compound & symmetry & method & atomic volume [A^3/atom] & lab value \\
\hline
tetragonal FeCo8Se4S4 & I4/mmm & GGA-PBE & 15.0 & - \\
NiZnAl2 & P21/m & GGA-PBE & 14.3 & - \\
cubic aluminum antimonide & F-43m & DFT-LDA & 28.4 & volume 28.86 Å³/atom (diffraction) \\
triclinic MoWIr2O8 & P-1 & PET-OMat-S (machine-learned potential) & 11.5 & - \\
tetragonal CaMgF4 & P4/mmm & MACE-MPA-0 (machine-learned potential) & 12.2 & - \\
CsAgF3 perovskite & I4/mcm & GGA-PBE & 19.0 & volume 17.94 Å³/atom (diffraction) \\
hexagonal BiPd & P6_3/mmc & PET-MAD-S 1.6 (machine-learned potential) & 22.6 & volume 22.04 Å³/atom (diffraction) \\
monoclinic ZrSnS4 & C2/m & PBE+D3(BJ) & 22.3 & - \\